Simulation summary

orthorhombic In$_{2}$O$_{3}$ in No. 43 | HSE03 | theoretical band gap 1.66 eV [expt.: In2O3 (cubic bixbyite, Ia-3): optical gap = 3.75 eV]
W3MoS7Se in P3m1, +2% biaxial strain in the (0001) plane | HSE06@PBE | theoretical band gap 0.70 eV
α-Si$_{3}$N$_{4}$, under uniaxial strain of +1.6% in the [0001] direction, other dimensions fixed | PBE0@PBE | theoretical band gap 6.97 eV [expt.: unstrained Si3N4 (P31c): optical gap = 5.6 eV (powder, diffuse reflectance edge)]
cubic LaSnAlTiO$_{6}$ in No. 216 | HSE06 | theoretical band gap 3.07 eV
monoclinic GeSi$_{2}$O$_{6}$ in No. 5 | mBJ | theoretical band gap 7.00 eV
rhombohedral NaGdSSe in No. 160, (0001) biaxial strain, ε = +3% | r2SCAN | theoretical band gap 2.21 eV
trigonal GePb$_{2}$C$_{2}$Sn in No. 156 | rSCAN | theoretical band gap 0.00 eV
orthorhombic NbMnB$_{4}$ in No. 47, uniaxial [010] strain of +3% | SCAN | theoretical band gap 0.00 eV
tetragonal Ga$_{2}$AsBi in No. 115, (110) in-plane biaxial strain of -2.25%, no out-of-plane cell relaxation | PBE | theoretical band gap 0.00 eV
orthorhombic HfZr$_{3}$Se$_{8}$ in No. 65 | r2SCAN | theoretical band gap 0.00 eV
19H-SiC in P3m1 | PBEsol | theoretical band gap 1.86 eV [expt.: SiC (6H, P63mc): band gap = 2.86 eV (298 K, indirect)]
cubic MgO in No. 225, uniaxial [110] strain of -0.75% | GW (G0W0@PBE) | theoretical band gap 6.93 eV [expt.: unstrained MgO (rock salt, Fm-3m): band gap = 7.7 eV]
Zr3HfO8 in P-4m2, +2% biaxial strain in the (001) plane, other dimensions held | PBEsol | theoretical band gap 3.73 eV
GeSe, two-dimensional structure, in-plane ε$_{xx}$ = ε$_{yy}$ = +1.5% | HSEsol | theoretical band gap 1.38 eV
sinoite (Si$_{2}$N$_{2}$O), (001) biaxial strain, ε = -2% | PW91 | theoretical band gap 5.33 eV
cubic YNbFe$_{4}$ in No. 216 | PBE | theoretical band gap 0.00 eV
tetragonal H in No. 139, uniaxial [001] strain of -1.2% | HSE06 | theoretical band gap 10.36 eV [expt.: unstrained H2 (solid, P63/mmc): band gap = 15.0 eV (solid molecular hydrogen)]
orthorhombic W$_{3}$Mo$_{2}$N$_{5}$ in No. 38 | optB86b-vdW | theoretical band gap 0.00 eV
trigonal In$_{2}$Ga$_{3}$AlN$_{6}$ in No. 156 | r²SCANh | theoretical band gap 1.47 eV
NbW2CN2 in P-6m2, -1.6% biaxial strain in the (0001) plane | PBEsol | theoretical band gap 0.00 eV
Ga4NP3 in R3m | HSE03 | theoretical band gap 0.00 eV
monoclinic B$_{6}$N$_{5}$Sb in No. 8 | AM05 | theoretical band gap 0.00 eV
trigonal NbMoCN in No. 156, (0001) biaxial strain, ε = +2.4% | WC | theoretical band gap 0.00 eV
orthorhombic AgLiTa$_{2}$O$_{6}$ in No. 65, at 3 GPa | RPBE | theoretical band gap 1.58 eV
cubic Ni$_{2}$GaAl in No. 225 | PBEsol | theoretical band gap 0.00 eV
rutile CrO2 in P42/mnm, started as rutile | HSEsol | theoretical band gap 0.00 eV
CuO, two-dimensional structure | HSEsol | theoretical band gap 0.00 eV
RbAu in Pm-3m, -4.5% biaxial strain in the (001) plane, other dimensions held | PBE0 | theoretical band gap 0.00 eV
trigonal Hf$_{3}$ZrNb$_{2}$N$_{6}$ in No. 156, (0001) biaxial strain, ε = -1.2% | optB88-vdW | theoretical band gap 0.00 eV
wurtzite ZnSe | PBE | theoretical band gap 1.18 eV [expt.: band gap = 2.8 eV (wurtzite)]
orthorhombic Ag$_{5}$NS$_{4}$Cl$_{2}$ in No. 38 | r2SCAN | theoretical band gap 0.75 eV
carobbiite (KF) | PBEsol+D3(BJ) | theoretical band gap 6.39 eV [expt.: band gap = 10.9 eV (rocksalt, 80 K, direct, Γ15(3/2)-Γ1 interband threshold, optical absorption)]